We ran PBEsol on hexagonal K1 P1 Sn1 (P6<sub>3</sub>mc) and found that its volume is 28.8 Å^3/atom.
When hexagonal Co1 Fe2 Ni1 (P-6m2) is calculated with PBE, the magnetization M is 1.82 μB/atom.
When 2H-WSe<sub>2</sub> (P6<sub>3</sub>/mmc) is calculated with PBE+D3(BJ), the m<sub>e</sub>* is 0.45 m_0.
We ran PBE+D3(BJ) on a 2D slab of Ge1 S1 Se1 (two layers, parallel, Se over Se) and found that its unit cell dimension a is 3.510 Å, its mean NN distance is 2.480 Å, its out-of-plane distance between the outermost atoms is 8.743 Å and its centre-to-centre interlayer spacing is 5.837 Å.
In experiments on Ca1 Si1 Sr1 (Pnma), the volume is 30.63 Å³/atom (diffraction). We ran PBE on orthorhombic Ca1 Si1 Sr1 (Pnma) and found that its volume is 30.8 Å^3/atom.
We ran WC on hexagonal C2 Mo1 Si1 (P6<sub>3</sub>mc) and found that its density of states N(E) averaged over approximately E<sub>F</sub> ± 0.4 eV is 0.432 states/eV per atom.
When tetragonal Ba1 O6 Sn1 Sr1 Zr1 (P4/mmm) (2 + 2 superlattice) is calculated with PBEsol, the m<sub>e</sub>* is 0.34 m_0.
When trigonal ordered LuAuSn<sub>0.5</sub>Ge<sub>0.5</sub> (P3m1) (1 + 1 superlattice) is calculated with optB88-vdW, the volume is 21.9 Å^3/atom.
When SnGeSi6 (P3m1) (3 + 3 superlattice) is calculated with LDA, the theoretical electronic band gap is 0.00 eV.
When orthorhombic Ag1 Mo2 Pt1 (Pmm2) is calculated with EAM (force field), the volume is 16.7 Å^3/atom.
We ran WC on cubic Ag2 Ge1 Li1 (Fm-3m) and found that its density of states N(E) averaged over approximately E<sub>F</sub> ± 0.4 eV is 0.239 states/eV per atom.
In experiments on HfSiO4 (I41/amd), the volume is 10.73 Å³/atom (diffraction). When HfSiO4 (I41md) is calculated with MACE-MPA-0 (machine-learned potential), the volume is 10.3 Å^3/atom.
When NiPd (P-6m2) (1 + 1 superlattice) is calculated with MEAM (force field), the volume is 13.2 Å^3/atom.
We ran PBE+D3(BJ) on a 2D slab of In1 S1 (two layers, turned 180°, S over S) and found that its ionization potential (IP) is 6.20 eV.
We ran MACE-MPA-0 (machine-learned potential) on tetragonal Ir1 Ni1 Ru2 (I4/mmm) and found that its elastic tensor component C<sub>44</sub> is 215.2 GPa and its highest phonon frequency at q = 0 for the cell used in the calculation is 176.2 cm⁻¹.
We ran PET-OMat-S (machine-learned potential) on trigonal Co1 Cu2 Ni2 Rh1 (P3m1) (1 + 1 superlattice) and found that its bulk modulus K is 181 GPa.
We ran optB88-vdW on trigonal Cu2 Ga1 O4 Sc1 (P-3m1) (1 + 1 superlattice) and found that its m<sub>e</sub>* is 0.48 m_0.
We ran PBE+D3(BJ) on a sheet of TiSe2 and found that its density of states N(E) averaged over approximately E<sub>F</sub> ± 0.2 eV is 0.307 states/eV per atom.
We ran PBE+D3(BJ) on monoclinic Mo1 Nb1 S2 Se2 (Pm) (2 + 2 superlattice) and found that its formation energy is -0.92 eV/atom.
Experimentally, SrTiO3 (Pm-3m) has an electron mass of 1.5 mₑ (a cyclotron mass, at a low temperature, by quantum oscillations, on electron-doped single crystals). When cubic SrTiO<sub>3</sub> (Pm-3m) is calculated with PBE, the m<sub>e</sub>* is 0.57 m_0.
When a 2D slab of In1 Se1 (two layers, turned 180°, Se over In) is calculated with MACE-MPA-0+D3(BJ) (machine-learned potential), the bilayer E<sub>bind</sub> per unit area is 0.293 J m⁻².
When HfZrTi2Nb2N6 (P3m1) (2 + 2 superlattice) is calculated with LDA (VWN), the density of states N(E) averaged over approximately E<sub>F</sub> ± 0.4 eV is 0.390 states/eV per atom.
We ran LDA on orthorhombic Mo1 Ni6 Sn1 (Pmm2) (1 + 1 superlattice) and found that its volume is 11.6 Å^3/atom.
When orthorhombic C1 Mo1 N1 Ti2 W1 (Imm2) (1 + 1 superlattice) is calculated with r2SCAN, the density of states N(E) averaged over approximately E<sub>F</sub> ± 0.4 eV is 0.651 states/eV per atom.